Calculated properties

compound, symmetry, system, theory, remark, result, experimental value
KNb2O6Rb, No. 123, -1.6% axial strain in the [001] direction, DFT-PBE, -, computed band gap 1.5 eV, -
tetragonal germanium oxide, -, at 3 GPa, DFT-r2SCAN, -, mean electron mass 0.26 m_e, -
copper zinc tin sulphide (Cu2ZnSnS4), No. 82, +0.5% axial strain in the [001] direction, DFT-PBEsol, -, volume 20 Å³/atom, "unstrained Cu2ZnSnS4 (I-4): volume = 20.02 Å³/atom (293 K, diffraction)"
AlBP2, No. 115, -, GW (G0W0 from PBEsol), -, computed smallest direct gap 1.486 eV, -
CN2Zr3, No. 12, "C2/m ordered phase, 44% dissimilar pairs", DFT-r2SCAN, -, density of states within about 0.4 eV of the Fermi level 0.272 states/eV per atom, -
Al3CuNiRu3, No. 38, -0.5% (001) biaxial strain, DFT-PBEsol, -, "density of states within about 0.2 eV of the Fermi level 0.936 states/eV per atom; energy relative to the unstrained cell 0.755 meV/atom; mean in-plane stress, positive in tension -1.969 GPa", -
B2CoPd, No. 31, -, PET-OMat-S (machine-learned potential), without LO-TO splitting, top optical phonon 684 cm-1, -
ZnSnO2, P4mm, -, PBEsol+D3(BJ), -, computed smallest direct gap 1.554 eV, -
HfO8Sn3, No. 65, -1.5% (001) biaxial strain, DFT-PBE, -, "energy relative to the unstrained cell 5.628 meV/atom; mean in-plane stress, positive in tension -4.527 GPa", -
Al3Ga3NSb5, No. 156, -, DFT (LDA), -, volume 25 Å³/atom, -
Cs2TaNbO6, Pmm2, -3.6% biaxial strain in the (001) plane, DFT-r2SCAN, -, longest distance from Nb to its first shell of neighbours 1.947 Å; strain normal to the (001) plane 4.769 %, -
Ni4Pd, No. 71, -, DFT-PBE, -, density 9.541 g/cm³; mean distance to the nearest neighbour 2.473 Å; lattice constant a 2.596 Å; lattice constant b 3.530 Å; lattice constant c 12.96 Å; mean distance from the Ni site to its 12 nearest neighbours 2.551 Å, -
NiP4Pb3, No. 121, -2% (100) biaxial strain, DFT-PBE, -, volume 26 Å³/atom, -
As4SSb2Te8, No. 12, -, rVV10, -, energy of formation 0.0 eV/atom, -
Zn3STe2, Cm, "+3% biaxial strain in the (010) plane, other dimensions held", DFT-PBE, doubtful, energy relative to the unstrained cell 14.95 meV/atom, -
yttrium monotelluride (YTe), No. 187, -, PET-OMAD-S (machine-learned potential), -, volume 28 Å³/atom, YTe (Fm-3m): volume = 28.30 Å³/atom (diffraction)